dicalcium silicide (Fm-3m)
functional: SevenNet-l3i5 (machine-learned potential)
mean atomic volume: 30.7 Å³ per atom

GaAl3PSbAs2 (Amm2), +2.4% biaxial strain in the (001) plane
functional: GFN1-xTB (tight binding)
elastic strain energy: 5.618 meV per atom
mean biaxial stress (tension positive): 1.544 GPa

NaHTeO4 (P2_1/c)
functional: r2SCAN meta-GGA
mean atomic volume: 13.4 Å³ per atom

Zn2TiSnO6 (R3), +0.5% strain applied along the [0001] axis
functional: vdW-DF2
calculated band gap Eg: 2.70 eV

W4FeNiB4 (C2/m)
functional: MACE-MPA-0 (machine-learned potential)
softest optical mode frequency at q = 0 (negative if unstable): 112.9 1/cm

CaInAs (P63/mmc)
functional: GGA-PBEsol
remark: doubtful
density of states within about 0.2 eV of the Fermi energy: 0.524 states/eV per atom

chromium(III) nitride (I4/mmm), -2.4% strain along [110], no Poisson relaxation
functional: revPBE
remark: doubtful: it includes the strain energy of another functional's geometry
elastic strain energy: 18.08 meV per atom

2H-tungsten(IV) selenide (P6_3/mmc), +1% biaxial strain in (0001), no Poisson relaxation
functional: PBE+D3(BJ)
conduction-band effective mass: 0.48 m_0

SnGeO4 (Cmmm)
functional: GGA-PBEsol
formation energy per atom: -1.74 eV atom⁻¹

KTiOSe (Pmm2)
functional: DFT-LDA
density of states within about 0.2 eV of the Fermi energy: 0.599 states/eV per atom
mean carrier speed at the Fermi energy: 2.082 10⁵ m/s
spin polarization near the Fermi level: 88.64 %
maximum spin magnetic moment on a single atom: 0.913 μ_B

In3Al2Sb5 (C2)
functional: PBE+D3(BJ)
conduction-band effective mass: 0.02 m_0

AuPb4 (Ccce), started as Aea2
functional: AM05
density of states within about 0.2 eV of the Fermi energy: 0.500 states/eV per atom
energy per atom referenced to the Ccce structure: 0.000 meV per atom

manganous sulfide (R-3m), (0001) plane strained biaxially by +1.6%
functional: GGA-PBE
maximum spin magnetic moment on a single atom: 4.104 μ_B
measured: unstrained MnS (α, Fm-3m): ordered moment = 5 μB (for Mn, 4.2 K)

Ni4Si3Ge (Pm)
functional: GGA-PBE
lattice parameter a: 5.250 Å
b-axis length: 3.375 Å
unit-cell edge length c: 5.692 Å
density: 6.449 g/cm^3
mean nearest-neighbour (NN) spacing: 2.304 Å
lattice parameter β (conventional cell): 90.05 deg

ScCu2InO4 (C2/m), (010) plane strained biaxially by -3%
functional: DFT-LDA
elastic strain energy: 23.40 meV per atom
mean biaxial stress (tension positive): -9.827 GPa

Pb2HfTiO6 (P4/mmm)
functional: SevenNet-0 (machine-learned potential)
remark: without LO-TO splitting
highest optical phonon frequency at Γ: 715 1/cm

Cu3Au5 (I4/mmm)
functional: GGA-PBEsol
lattice parameter a: 5.621 Å
unit-cell edge length c: 7.619 Å
density: 16.22 g/cm^3
mean nearest-neighbour (NN) spacing: 2.753 Å
shortest Cu–X distance (X in the first shell): 2.753 Å
d_max from Cu to its first coordination shell: 2.810 Å

GeSiO4 (P2_1), (001) plane strained biaxially by -1.5%
functional: rVV10
remark: doubtful: it includes the strain energy of another functional's geometry
elastic strain energy: -1.279 meV per atom

rock-salt barium monosulfide
functional: r2SCAN meta-GGA
mean atomic volume: 33.6 Å³ per atom
measured: volume = 32.58 Å³/atom (diffraction)

Au4CuAgSn6 (P3m1)
functional: r2SCAN meta-GGA
calculated band gap Eg: 0.00 eV

fcc Fe (Fm-3m)
functional: r2SCAN meta-GGA
remark: doubtful
mean atomic volume: 12.1 Å³ per atom
measured: volume = 11.89 Å³/atom (diffraction)

RhCoAs (Pnma), +3.6% strain along [010], no Poisson relaxation
functional: GGA-PBEsol
remark: doubtful: it includes the strain energy of another functional's geometry
elastic strain energy: 31.10 meV per atom

Ti3C2Si MAX phase, +0.5% strain applied along the [1-100] axis
functional: GGA-PBEsol
density of states within about 0.4 eV of the Fermi energy: 0.303 states/eV per atom
elastic strain energy: 0.289 meV per atom
σ (uniaxial, tension positive): 1.734 GPa

moncheite (platinum ditelluride), (10-10) plane strained biaxially by +1%
functional: PBE+D3(BJ)
mean atomic volume: 24.5 Å³ per atom
measured: unstrained PtTe2 (P-3m1): volume = 24.43 Å³/atom (diffraction)

Sc2BiSbSe4Te2, sheet, -1% biaxial strain in its plane
functional: r2SCAN meta-GGA
conduction-band effective mass: 0.89 m_0

ZrTiNb2N4 (R3m), (0001) plane strained biaxially by +1%
functional: MS2
density of states within about 0.2 eV of the Fermi energy: 0.395 states/eV per atom

TiMoCN (Cm)
functional: DFT-LDA
density of states within about 0.4 eV of the Fermi energy: 0.389 states/eV per atom

WMoO4, sheet
functional: GLLB-SC
calculated direct gap Eg,dir: 2.190 eV

K2Te3 (Pnma)
functional: GGA-PBEsol
formation energy per atom: -0.68 eV atom⁻¹

Y2Sc3N5 (C2/m), -1.5% strain applied along the [100] axis
functional: PET-OMAD-S (machine-learned potential)
elastic strain energy: 2.856 meV per atom
σ (uniaxial, tension positive): -4.868 GPa

In2PF (P4/nmm)
functional: GGA-PBEsol
formation energy per atom: -0.76 eV atom⁻¹

2H-SnS2 (P-3m1), +4.5% shear strain between [11-20] and [1-100]
functional: PBE+D3(BJ)
calculated direct gap Eg,dir: 1.727 eV
measured: unstrained SnS2 (P-3m1): smallest direct gap = 2.88 eV (optical measurement)